Task: estimate the PBE result for Ruddlesden–Popper Li2SrNb2O7 (I4/mmm) (biaxially strained by -1% in the (001) plane).
Answer: energy difference ΔE with respect to the unstrained lattice 2.386 meV/atom and average of the two in-plane principal stresses (tension taken as positive) -3.155 GPa

Task: estimate the optB86b-vdW result for Mo1 S4 V1 (P-3m1) (remark: doubtful: it includes the strain energy of another functional's geometry).
Answer: formation enthalpy -1.06 eV per atom

Task: estimate the vdW-DF-cx result for Ga1 In2 O6 Sc1 (R3) (remark: doubtful: it includes the strain energy of another functional's geometry).
Answer: formation enthalpy -2.28 eV per atom

Task: estimate the PBE+D3(BJ) result for S4 Sn1 Zr1 (P2/m) (remark: without LO-TO splitting).
Answer: ω_max(Γ) 329 cm-1

Q: What does MACE-MPA-0 (machine-learned potential) give for Al2 Mn1 Te4 (I-42m)?
A: The cell volume per atom is 32.3 Å^3/atom.

Task: estimate the PBE+D3 result for B1 Ga1 N1 P1 (P-6m2) (at the lattice parameters of AlBNP).
Answer: theoretical direct gap Eg,dir 0.916 eV

Q: What does PBEsol give for Ca2HfSnO6 (Pmm2)?
A: The cell volume per atom is 13.4 Å^3/atom.

Q: What does PBE+rVV10L give for Ga1 Ge2 Sb1 Te5 (P3m1) (biaxially strained by -1.5% in the (0001) plane)?
A: The theoretical VBM–CBM gap is 0.00 eV.

Q: What does r²SCAN give for SnGe (Fmmm) (+2.4% shear strain between [100] and [010])?
A: The near-Fermi-level density of states (DOS, window half-width ≈ 0.2 eV) is 0.347 states/eV per atom, the ⟨vF⟩ is 9.459 10⁵ m/s, the energy difference ΔE with respect to the unstrained lattice is 0.994 meV/atom and the shear component of the stress tensor is 0.694 GPa.

Task: estimate the SevenNet-0 (machine-learned potential) result for Co1 Fe2 Ni1 (R-3m).
Answer: formation enthalpy -0.02 eV per atom

Task: estimate the MACE-MPA-0 (machine-learned potential) result for Al1 Mo2 Ru1 (Fm-3m).
Answer: lowest zone-centre optic mode frequency (negative when imaginary) -48.69 cm-1

In experiments on unstrained Nb3Ge (β-W type, Pm-3n), the density is 8.47 g/cm³ (X-ray density).
Task: estimate the r²SCAN result for A15 niobium-germanium (biaxially strained by +2% in the (110) plane).
Answer: mass density 8.419 g cm⁻³, mean nearest-neighbour (NN) spacing 2.624 Å, minimum first-shell coordination distance d_min of Nb 2.511 Å, longest Nb bond length in the first coordination shell 3.226 Å and out-of-plane strain ε⊥ for the (110) orientation -2.112 %

Q: What does HSE06@PBE give for Al1 In1 O3 (R32)?
A: The theoretical direct gap Eg,dir is 4.501 eV.

Experiment gives CaTiO3 (Pnma) a band gap of 3.2 eV (powder, 295 K, UV-vis absorption).
Task: estimate the HSE06 result for cubic CaTiO3 (Pm-3m).
Answer: theoretical VBM–CBM gap 3.27 eV

Q: What does PBE give for C2 Cr2 Ir1 (Immm)?
A: The cell parameter a is 2.738 Å, the lattice parameter b is 7.463 Å and the length of lattice vector c is 9.870 Å.

Q: What does r²SCAN give for C3 In3 Sc1 (P-6m2)?
A: The formation enthalpy is 0.85 eV per atom.